Computed values

r2SCAN+D3(BJ) run on monoclinic HfTaS2Se2 (C2/m, monoclinic) finished: a-axis lattice constant = 13.57 Å, lattice parameter b = 3.530 Å, c lattice constant = 6.148 Å, mass per unit volume = 7.244 g/cm³, mean distance to the closest neighbouring atom = 2.529 Å, lattice parameter β (conventional cell) = 115.2 degrees
PBEsol run on monoclinic intermetallic MnCr2Co3 (C2/m, monoclinic) finished: E_form = -0.01 eV atom⁻¹
PBEsol run on Sc4RuCo (I422), at 6 GPa finished: volume per atom = 17.6 Å3/atom
PBEsol run on tetragonal intermetallic RuPd8 (I4/mmm, tetragonal) finished: electron spin polarization in an energy window around EF = 3.31 %, Voigt–Reuss–Hill shear modulus = 70.25 GPa, VRH Young's modulus = 189.5 GPa, elastic stiffness c11 = 323.1 GPa, elastic stiffness c12 = 123.3 GPa, elastic stiffness c13 = 179.6 GPa
PBEsol run on tetragonal Am2O2BrCl (P4mm, tetragonal), ε_biax = +1% in the (100) plane finished: largest atomic spin magnetic moment = 6.028 μ_B, E(ε) − E(0) = 0.915 meV per atom, average in-plane stress (tensile positive) = 0.991 GPa
HSE06+D3(BJ) run on monoclinic Nb4Se3S5 (Cm, monoclinic), Cm ordering, 58% unlike pairs finished: calculated band-gap energy = 0.00 eV
TPSS run on SrPd2GaP (I4mm) finished: calculated band-gap energy = 0.00 eV
OFR2 run on cubic lithium platinum fluoride (Li2PtF6) (Fm-3m, cubic) finished: volume per atom = 12.5 Å3/atom; vs measured: Li2PtF6 (P21/c): volume 11.02 Å³/atom (diffraction)